DFT results

At the HSE06 with spin–orbit coupling level, hole-type charge carriers in B1 CaO shows a maximum S²σ/τ at 300 K of 18 ×10¹⁰ W/(m K² s), a maximum S²σ/τ at 600 K of 52 ×10¹⁰ W/(m K² s) and a maximum S²σ/τ at 900 K of 89 ×10¹⁰ W/(m K² s).

According to r2SCAN+U, RuNiBaO6 in #5 (remark: has imaginary modes; without LO-TO splitting) has a maximum zone-center phonon frequency (no LO-TO splitting) of 728 cm⁻¹.

At the r²SCAN level, Al14Ca11O32 in #5 shows an elastic constant C46 of 2.1 GPa.

At the r²SCAN level, WSc2O6 in #150 shows a centre of the most intense infrared absorption band of 277 cm⁻¹, an integrated molar absorption coefficient of the strongest IR band of 2227 km/mol, a sum of infrared (IR) band intensities of 13152 km/mol and a highest polar longitudinal optical phonon frequency of 831 cm⁻¹.

According to r²SCAN, PdMgF6 in #148 (evaluated at temperature T = 600 K) has a phonon frequency below which 50% of the heat is carried of 67 cm⁻¹ and a phonon frequency below which 90% of the heat is carried of 173 cm⁻¹.

At the r²SCAN level, SrBPO5 in P3121 (at 300 K) shows a κL of 1.8 W m⁻¹ K⁻¹, a monoisotopic lattice thermal conductivity of 1.8 W m⁻¹ K⁻¹, a κ_lat (grain size 100 nm) of 1.6 W m⁻¹ K⁻¹, a lattice thermal diffusivity αL of 0.80 mm²/s, a constant-volume heat capacity of 2.18 MJ/(m³ K) and a heat-capacity-weighted relative anharmonic linewidth (% of phonon frequency) of 4.0.

At the HSE06 with spin–orbit coupling level, holes in BaSi6N8 in Imm2 shows a Seebeck coefficient S at T = 300 K and doping concentration 1e+18 cm⁻³ of 664 uV/K, a Seebeck coefficient S at T = 300 K and doping concentration 1e+19 cm⁻³ of 466 uV/K, a Seebeck coefficient S at T = 300 K and doping concentration 1e+20 cm⁻³ of 272 uV/K and a Seebeck coefficient S at T = 300 K and doping concentration 1e+21 cm⁻³ of 114 uV/K.

At the r2SCAN+rVV10 level, SnBaOTe in #62 (evaluated at temperature T = 300 K) shows a Λ_median of heat-carrying phonons of 12 nm, a median group speed of heat-conducting phonon modes of 1.7 km s⁻¹ and a median τph (heat carriers) of 6.4 ps.

According to r2SCAN+rVV10, C3H4LiN7O in #2 has an average on-site IFC (Li) of 80 N/m, an average on-site IFC (C) of 869 N/m, an average on-site IFC (O) of 510 N/m, an average on-site IFC (N) of 633 N/m and an average on-site IFC (H) of 230 N/m.

At the r²SCAN level, AuCuF4 in #2 (evaluated at temperature T = 300 K) shows a frequency ω at which the normalized cumulative κL of 100 nm grains reaches 50% of 46 cm⁻¹ and a frequency ω at which the normalized cumulative κL of 100 nm grains reaches 90% of 195 cm⁻¹.

At the HSE06 with spin–orbit coupling level, electron carriers in HgMg3Se4 in #215 shows a Seebeck coefficient S at T = 300 K and doping concentration 1e+18 cm⁻³ of -270 uV/K, a Seebeck coefficient S at T = 300 K and doping concentration 1e+19 cm⁻³ of -104 uV/K and a Seebeck coefficient S at T = 300 K and doping concentration 1e+20 cm⁻³ of -28 uV/K.

According to r²SCAN, 21R-SiC (remark: without LO-TO splitting) has a maximum zone-center phonon frequency (no LO-TO splitting) of 961 cm⁻¹. Experiment gives SiC (3-layer polytype, F-43m) a highest zone-centre phonon of 795 cm⁻¹ (Raman).

At the HSE06 with spin–orbit coupling level, CoMoB in #62 shows an intrinsic carrier density at 300 K of 1.3e+21 per cm³, an intrinsic carrier density at 600 K of 1.5e+21 per cm³ and an intrinsic carrier density at 900 K of 1.8e+21 per cm³.

At the r²SCAN level, TaLaCa2O6 in #7 shows a maximum longitudinal piezoelectric stress coefficient of 0.57 C m⁻², a largest longitudinal piezoelectric modulus d of 6.5 pC/N, a highest piezoelectric d constant for shear deformation of 9.7 pC/N, an unsigned hydrostatic piezo coefficient dh of 1.2 pC/N, a largest longitudinal piezoelectric voltage constant of 20.2 mV m/N and a highest thickness coupling coefficient k_t² of 0.5 %.

According to r²SCAN, Hf4Ca4O11 in #6 (evaluated at temperature T = 600 K) has a κL of 2.0 W m⁻¹ K⁻¹, a monoisotopic lattice thermal conductivity of 2.0 W m⁻¹ K⁻¹, a κ_lat (grain size 100 nm) of 1.8 W m⁻¹ K⁻¹, a lattice thermal diffusivity αL of 0.70 mm²/s, a constant-volume heat capacity of 2.92 MJ/(m³ K) and a heat-capacity-weighted relative anharmonic linewidth (% of phonon frequency) of 7.2.

According to r2SCAN with spin–orbit coupling, electron carriers in AlGaInSb3 in #44 (remark: The undoped crystal's own electrons and holes change the coefficient by 10 μV/K or more up to 10¹⁸ per cm³ at 900 K, and the second set's often at heavier doping and lower temperature too. Those values hang on the gap, and on giving electrons and holes the same relaxation time. r2SCAN usually makes a gap too narrow. HSE06 gives these bands a gap of 0.72 eV) has a Seebeck coefficient S at T = 900 K and doping concentration 1e+18 cm⁻³ of -328 uV/K, a Seebeck coefficient S at T = 900 K and doping concentration 1e+19 cm⁻³ of -335 uV/K and a Seebeck coefficient S at T = 900 K and doping concentration 1e+20 cm⁻³ of -196 uV/K.